C2H6Br3InSe (Pnma): calculated and measured properties

Volume: calculated: r2SCAN+rVV10 17.62 Å³/atom | experiment: 17.96 Å³/atom (120 K, diffraction)